First-principles data

With HSE06, we obtain for Cu2Al2S3Te (space group C2) a computed widest gap in the density of states around EF of 2.405 eV and a computed ε(lowest unoccupied) − ε(highest occupied) of 2.405 eV.
Calculations on the W_Re defect in LiBa2ReN4 (space group P2_1/m) (1 in every 4 substituted) with HSE06 yield a computed widest gap in the density of states around EF of 1.518 eV, a computed ε(lowest unoccupied) − ε(highest occupied) of 1.235 eV, a total spin moment per cell of 1 μ_B and a maximum site-projected spin moment of 0.550 μ_B.
Calculations on Sb substituting for Cd (site 2 of 6) in Cd3ZnS3Te (space group P1) (1 in 12) with HSE06 yield a computed widest gap in the density of states around EF of 0.955 eV, a computed ε(lowest unoccupied) − ε(highest occupied) of 0.580 eV, a total spin moment per cell of 1 μ_B and a maximum site-projected spin moment of 0.322 μ_B.
Calculations on barium triselenide (space group Cmcm) with HSE06 yield a computed widest gap in the density of states around EF of 1.076 eV and a computed ε(lowest unoccupied) − ε(highest occupied) of 1.076 eV. In the lab, BaSe3 (P-421m) shows a band gap of 1.6 eV (powder, optical absorption edge).
Calculations on Te substituting for Se (next to 4 Ca) in BaCa2MgSe4 (space group Cmcm) (1 in 16) with PBEsol yield a computed widest gap in the density of states around EF of 1.685 eV and a computed ε(lowest unoccupied) − ε(highest occupied) of 1.685 eV.
Calculations on C substituting for N (site 3 of 7) in Sc4In3N7 (space group Imm2) (1 in 14) with HSE06 yield a computed widest gap in the density of states around EF of 1.461 eV and a computed ε(lowest unoccupied) − ε(highest occupied) of 0.000 eV.
With OFR2, we obtain for the Zr_Ta defect in K4Ta3NbO12 (space group Im-3m) (1 in every 6 substituted) a computed widest gap in the density of states around EF of 2.141 eV and a computed ε(lowest unoccupied) − ε(highest occupied) of 0.000 eV.
With r2SCAN, we obtain for the Al_Zn defect in ordered Cd0.5Zn0.5O (space group P-4m2) (1 in every 8 substituted) a computed widest gap in the density of states around EF of 0.412 eV and a computed ε(lowest unoccupied) − ε(highest occupied) of 0.000 eV.
With MVS, we obtain for the Cd_Au defect in K3NaAu2Sb2 (space group Pm) (1 in every 8 substituted) a computed widest gap in the density of states around EF of 1.025 eV and a computed ε(lowest unoccupied) − ε(highest occupied) of 0.000 eV.
With HSE06, we obtain for Sn substituting for Sb (10-fold site) in RbKAuSb (space group Amm2) (1 in 8) a computed widest gap in the density of states around EF of 0.572 eV, a computed ε(lowest unoccupied) − ε(highest occupied) of 0.531 eV, a total spin moment per cell of 1 μ_B and a maximum site-projected spin moment of 0.183 μ_B.
With PBEsol, we obtain for Ga3Al5P8 (space group Amm2) a computed widest gap in the density of states around EF of 1.443 eV and a computed ε(lowest unoccupied) − ε(highest occupied) of 1.443 eV.
Calculations on the Ta_Al defect in chalcopyrite copper aluminum ditelluride (1 in every 8 substituted) with r²SCAN+rVV10 yield a computed widest gap in the density of states around EF of 0.675 eV and a computed ε(lowest unoccupied) − ε(highest occupied) of 0.675 eV. Experiment gives undoped CuAlTe2 (chalcopyrite, I-42d) a band gap of 2.06 eV (300 K).